Simulation summary

Hf₂KN₃ (P-3m1) by DFT-HSE06 → calculated band gap 2.8 eV
Mg₆NiPd₄Pt (I4/mmm), +1.6% [001] uniaxial strain by DFT-HSE06 → calculated band gap 0.0 eV
MgCdS2 (P-4m2), -3.6% biaxial strain in the (001) plane by B3LYP → calculated band gap 3.4 eV
BrClH₄O₂Zn (Cm) by DFT-PBEsol → calculated band gap 3.5 eV
PbS₂TiZr (Cmcm) by DFT-HSE06 → calculated band gap 0.0 eV
GeS₂ (P4₂/nmc) by DFT (LDA) → calculated band gap 0.9 eV [experiment: GeS2 (amorphous): optical gap = 3.07 eV (298 K, Tauc gap)]
MgTe (P4/nmm) by DD-r2SCANH → calculated band gap 3.1 eV [experiment: MgTe (phase not stated): band gap = 3.6 eV]
O₃RuSr (I4/mcm), +1% isotropic strain within the (110) plane by DFT-HSE06 → calculated band gap 0.0 eV [experiment: unstrained O3RuSr (phase not stated): band gap = 0 eV (metallic, no gap)]
ordered In₀.₇₅Al₀.₂₅P₀.₅Sb₀.₅ (P3m1) by DFT-HSE06 → calculated band gap 0.0 eV
Ca2ZnNiRu (Cm) by r2SCAN+rVV10 → calculated band gap 0.0 eV
PbSSeSn (Cm) by DFT (LDA) → calculated band gap 0.5 eV
Au₂BaP₄ (Fddd) by GW (G0W0 from PBE) (remark: doubtful: the k-points may have missed a band edge, or a crossing of bands) → calculated band gap 0.7 eV
TaIr2 (Cmcm) by PBEsol+SOC → calculated band gap 0.0 eV
zinc blende CdSe (F-43m), +1.5% [110] uniaxial strain by N12 → calculated band gap 0.5 eV [experiment: unstrained CdSe (zincblende, F-43m): band gap = 1.7 eV (300 K)]
Sc3InAlN5 (I4mm) by DFT (LDA) → calculated band gap 0.2 eV
chalcopyrite CdSnP2 (I-42d), +1.5% shear strain between [110] and [001] by HISS → calculated band gap 1.6 eV [experiment: unstrained CdSnP2 (chalcopyrite, I-42d): band gap = 1.17 eV (298 K, direct)]
Mo (Fddd) by LDA (VWN) → calculated band gap 0.0 eV [experiment: Mo (phase not stated): band gap = 0 eV (a metal, no gap)]
Ge₄MoV (Cmmm) by HISS → calculated band gap 0.0 eV
H₆Li₂O₆Pt (P-3), -0.75% isotropic strain within the (0001) plane by B1WC → calculated band gap 4.4 eV
Mg₂O₆SrTe (R-3), at 10 gigapascals by QSGW → calculated band gap 7.6 eV
As₂BeCs₄ (R-3m) by DFT-HSE06 → calculated band gap 1.5 eV
InTe (P-6m2) by r2SCANh → calculated band gap 1.2 eV [experiment: InTe (tetragonal TlSe-type, I4/mcm): band gap = 0.4 eV (77 K, scanning tunnelling spectroscopy)]
CGaOSc (R-3m) by DFT-HSE06 → calculated band gap 1.4 eV
GaS₃Sb₃Se₃ (R3), keeping the In₃GaS₃Se₃ lattice by DFT-HSE06 → calculated band gap 1.3 eV
K3RbSeTe (R3m) by RS-DDH → calculated band gap 3.8 eV
ordered CaMnRhAs₀.₅P₁.₅ (C2) by DFT-PBEsol (remark: doubtful: it relaxed to a cell whose proportions differ from the given one's by over 8%) → calculated band gap 0.0 eV
CaCu4As2 (R-3m), +6.75% shear strain between [0001] and [1-100] by DFT-HSE06 → calculated band gap 0.0 eV
AlGeP (R3m) by DFT-HSE06 → calculated band gap 1.2 eV
WP2 (C2/m), +5.4% shear strain between [100] and [010] by DFT-PBEsol → calculated band gap 0.0 eV [experiment: unstrained WP2 (Cmc21): band gap = 0 eV (a metal, no gap)]
AlLa₂Zn₃ (Cm), keeping the Y₂Zn₃Al lattice by DFT-PBEsol → calculated band gap 0.0 eV
Zr2SiGeO8 (I-4m2) by B3LYP → calculated band gap 6.7 eV
AlSbO4 (P21/c) by DFT-HSE06 → calculated band gap 3.8 eV